Calculated properties

When Ge1 O4 Ti1 in Cmmm is calculated with PW91 (remark: doubtful: it includes the strain energy of another functional's geometry), the formation enthalpy is -2.4 eV/atom.

We ran PBEsol on Br2 Cl7 F1 Na8 Tl2 in Pm and found that its formation enthalpy is -1.7 eV/atom.

We ran SCAN on ordered SrHf$_{0.5}$Ti$_{0.5}$O$_{3}$ in I4/m (remark: doubtful: it includes the strain energy of another functional's geometry) and found that its formation enthalpy is -3.6 eV/atom.

We ran vdW-DF-cx on B8 Nb1 Ta4 Ti2 V1 in C2/m (remark: doubtful: it includes the strain energy of another functional's geometry) and found that its formation enthalpy is -0.6 eV/atom.

We ran PBE+D3(BJ) on an ultrathin sheet of ordered In$_{0.5}$Ga$_{0.5}$S in R3m (1-layer slab) and found that its formation enthalpy is -0.6 eV/atom.

When ZrTiSi4 in C2/m is calculated with r²SCAN, the formation enthalpy is -0.6 eV/atom.

We ran r²SCAN+rVV10 on Co6 Ge4 Si2 Zr1 in P$\bar{6}$m2 (remark: doubtful: it includes the strain energy of another functional's geometry) and found that its formation enthalpy is -0.3 eV/atom.

When Pt2Mo-type VNi$_{2}$ is calculated with optB86b-vdW (remark: doubtful: it includes the strain energy of another functional's geometry), the formation enthalpy is -0.3 eV/atom.

When Ge1 Ta2 Te1 in Imm2 is calculated with PBEsol, the formation enthalpy is -0.2 eV/atom.

When Cd5 S1 Se5 Zn1 in Cm is calculated with SevenNet-l3i5 (machine-learned potential), the formation enthalpy is -0.6 eV/atom.

We ran AM05 on Mg1 O6 Zn5 in P3m1 (remark: doubtful: it includes the strain energy of another functional's geometry) and found that its formation enthalpy is -1.7 eV/atom.

We ran PBE+D3(BJ) on an ultrathin sheet of ordered AlSe$_{0.5}$S$_{0.5}$ in R3m (1-layer slab) and found that its formation enthalpy is -0.7 eV/atom.

When an ultrathin sheet of C1 Te2 Ti2 in I4/mmm (1-layer slab) is calculated with rVV10, the formation enthalpy is -0.3 eV/atom.

We ran SevenNet-0 (machine-learned potential) on O3 Pb1 Ru1 in I4/mcm and found that its formation enthalpy is -1.0 eV/atom.

We ran r²SCAN on trigonal iron thiogallate (remark: doubtful: it includes the strain energy of another functional's geometry) and found that its formation enthalpy is -0.7 eV/atom.

We ran PBEsol on Cd1 Ge1 O8 Sn2 Zn2 in C2/m and found that its formation enthalpy is -1.4 eV/atom.

When NaBiS$_{2}$ (sodium bismuth disulfide) in Fdd2 is calculated with PET-MAD-S 1.6+D3(BJ) (machine-learned potential), the formation enthalpy is -1.0 eV/atom.

We ran r²SCAN+D3(BJ)-ATM on Cl8 I3 Sb1 in P$\bar{1}$ and found that its formation enthalpy is -0.7 eV/atom.

When Co4 Rh1 in I4/m is calculated with PET-OMat-S (machine-learned potential), the formation enthalpy is 0.0 eV/atom.

When Al2 In1 N3 in R3 is calculated with PET-OMAD-S+D3(BJ) (machine-learned potential), the formation enthalpy is -1.0 eV/atom.

We ran PBEsol on Ag1 Al6 Nb4 Si3 Zn2 in Pmm2 and found that its formation enthalpy is -0.3 eV/atom.

When ordered Ga$_{0.8}$Al$_{0.2}$As$_{0.2}$P$_{0.2}$Sb$_{0.6}$ in P1 is calculated with PBE, the formation enthalpy is -0.2 eV/atom.

We ran BLYP on N2 W1 Zr1 in P$\bar{6}$m2 (remark: doubtful: it includes the strain energy of another functional's geometry) and found that its formation enthalpy is -0.7 eV/atom.

We ran SCAN on rock-salt SnSe in Fm-3m and found that its formation enthalpy is -0.4 eV/atom. As measured, SnSe (Pnma) has a formation enthalpy of -0.47 eV/atom (298 K, thermochemical tables).

When Cd1 Li1 in Fd$\bar{3}$m is calculated with PBE+D3(BJ) (remark: doubtful: it includes the strain energy of another functional's geometry), the formation enthalpy is -0.3 eV/atom.

We ran r²SCAN on rhombohedral caesium germanium bromide in R3m and found that its formation enthalpy is -1.4 eV/atom.

When Sn2Si3C4Ge in P3m1 is calculated with PET-OMAD-S (machine-learned potential), the formation enthalpy is 0.4 eV/atom.

We ran SevenNet-0 (machine-learned potential) on a sheet of 4H-SnS2 in P63mc (1 layer) (remark: doubtful: it includes the strain energy of another functional's geometry) and found that its formation enthalpy is -0.4 eV/atom.

When Hf1 S4 V1 in P2/c is calculated with PBE+D3(BJ), the formation enthalpy is -1.3 eV/atom.

When BiSbSTe2 in R3m is calculated with r²SCAN+D3(BJ) (remark: doubtful: it includes the strain energy of another functional's geometry), the formation enthalpy is -0.2 eV/atom.

We ran PBE on ordered Sn$_{0.5}$Ge$_{0.25}$Si$_{0.25}$ in P3m1 and found that its formation enthalpy is 0.2 eV/atom.

When zinc-blende BP in F-43m is calculated with PBEsol (remark: doubtful: it includes the strain energy of another functional's geometry), the formation enthalpy is -0.4 eV/atom. In the lab, it shows a formation enthalpy of -115.5 kJ/mol (cubic, 298 K).